Simulation summary

* CuRh5Al9 [R3], 6 GPa: r²SCAN volume 14.7 Å³/atom
* BaLaO6I [P312]: GGA-PBEsol volume 17.5 Å³/atom
* Cr2Fe [Cmcm]: MEAM (force field) volume 11.9 Å³/atom
* Hg6ZnCd5Se4Te8 [Fmm2]: r²SCAN volume 32.6 Å³/atom
* Sn2PSe2 [R-3m], -0.8% uniaxial deformation along [11-20]: rev-vdW-DF2 volume 24.5 Å³/atom
* CoSe2 [C2/m]: r²SCAN volume 17.1 Å³/atom [expt.: CoSe2 (Pa-3): volume = 16.76 Å³/atom (diffraction)]
* L10 CoPt [P4/mmm], (001)-plane biaxial strain: +3%: OFR2 volume 13.4 Å³/atom [expt.: unstrained CoPt (P4/mmm): volume = 13.34 Å³/atom (diffraction)]
* LaIrInGa4 [P4/mmm]: GGA-PBEsol volume 19.8 Å³/atom
* Ti3MoCu3 [R3m]: r²SCAN volume 14.7 Å³/atom
* Ag3AsO4 [P-43n], 2 GPa: PET-MAD-S 1.6 (machine-learned potential) volume 14.2 Å³/atom [expt.: Ag3AsO4 (P-43n) at ambient pressure: volume = 14.31 Å³/atom (diffraction)]
* ZrCoNi [Cmcm]: HSE volume 13.8 Å³/atom
* Mg2LaAs2 [P-3m1], (0001)-plane biaxial strain: +4.5%: PET-MAD-S 1.6 (machine-learned potential) volume 25.5 Å³/atom
* CaLa2CoBi [Imma]: SevenNet-l3i5 (machine-learned potential) volume 31.3 Å³/atom
* CSe2 [Pa-3], 2 GPa: rVV10 volume 25.3 Å³/atom
* HgPbMg2Te4 [C2/m]: PET-OMat-S (machine-learned potential) volume 29.6 Å³/atom
* C4H6N6O3 [C2/c], at 2 GPa: r2SCAN+D3(BJ)-ATM volume 8.5 Å³/atom [expt.: C4H6N6O3 (C2/c) at ambient pressure: volume = 9.76 Å³/atom (100 K, diffraction)]
* ZrTi2SnS8 [C2/m]: PET-MAD-S 1.6 (machine-learned potential) volume 21.9 Å³/atom
* Au2TiF6 [P-31m]: PET-MAD-S 1.6+D3(BJ) (machine-learned potential) volume 13.4 Å³/atom
* MnFe8Pt3Pd4 [P4mm]: HSE volume 14.2 Å³/atom
* VNi3Se4 [P-42m], +1% biaxial strain in the (001) plane: HSE volume 19.2 Å³/atom
* Ca5Cd2 [C2/c]: MACE-MPA-0 (machine-learned potential) (remark: doubtful: it relaxed to a cell whose proportions differ from the given one's by over 8%) volume 35.3 Å³/atom
* Cu4Lu4Se7S [Imm2]: GGA-PBEsol volume 24.6 Å³/atom
* Mo3Co2Ni [P-6m2]: GGA-PBEsol volume 12.8 Å³/atom
* YCdAl4 [F-43m]: r²SCAN volume 19.7 Å³/atom